Calculated properties

CuNbO3 (#14) (-1% biaxial strain in the (001) plane) was studied in r²SCAN, where its V/N equals 11 Å³/atom. Measurements on unstrained CuNbO3 (C2/m) find a volume of 13.54 Å³/atom (diffraction).

Within MACE-MPA-0 (machine-learned potential), Ta3Rh3Cu4 (#156) is found to have a lowest q = 0 optical phonon frequency ν_opt (minus sign if imaginary) of 24.77 cm-1.

URhAl (#189) (+2.25% uniaxial strain along [0001], other dimensions held) was studied in HSE, where its magnetic moment equals 0.8 μB/atom. When unstrained URhAl (P-62m) is measured, the saturation moment per atom is 0.35 μB (single crystal, 2 K, SQUID magnetometry).

Within HSE, Y3NiZn2Al3 (#189) (+2% uniaxial strain along [0001], other dimensions held) is found to have a computed bandgap of 0.0 eV.

La2AgSi (#225) was studied in PET-OMAD-S (machine-learned potential), where its bulk modulus B equals 63 GPa.

C3H3N7O3 (#2) (-0.8% biaxial strain in the (100) plane) was studied in r2SCAN+D3(BJ), where its directionally averaged hole effective mass (harmonic mean) equals 3.771 mₑ, its strain energy per atom equals 0.136 meV per atom and its average in-plane stress (tensile positive) equals -0.250 GPa.

Within GGA-PBEsol, SrSc2InGe (#107) is found to have a V/N of 26 Å³/atom.

Within HSE, In6WO12 (#148) is found to have a computed minimum direct band gap of 3.702 eV.

ScN (#187) was studied in r²SCAN, where its D_calc equals 4.166 g cm⁻³, its nearest-neighbor distance averaged over all atoms equals 2.280 angstrom, its lattice parameter a equals 3.101 angstrom, its c-axis length equals 2.823 angstrom and its mean Sc-site bond distance (CN = 6) equals 2.280 angstrom. Experiment gives ScN (cubic, Fm-3m) a density of 4.21 g/cm³ (theoretical density).

SnHg2Zn3S6 (#5) was studied in r²SCAN, where its density of electronic states g(E) within roughly 0.4 eV on either side of the Fermi level equals 0.126 states/eV per atom.

Within BEEF-vdW, CuCo7 (P-6m2) is found to have a density of electronic states g(E) within roughly 0.2 eV on either side of the Fermi level of 0.751 states/eV per atom, a spin polarisation of the electronic states near the Fermi level of -61.12 % and a maximum spin magnetic moment on a single atom of 1.651 Bohr magnetons.

Cu5AuSn2 (Amm2) (-2.25% biaxial strain in the (001) plane) was studied in r²SCAN, where its density of electronic states g(E) within roughly 0.2 eV on either side of the Fermi level equals 0.243 states/eV per atom, its strain energy per atom equals 6.968 meV per atom and its average in-plane stress (tensile positive) equals -3.282 GPa.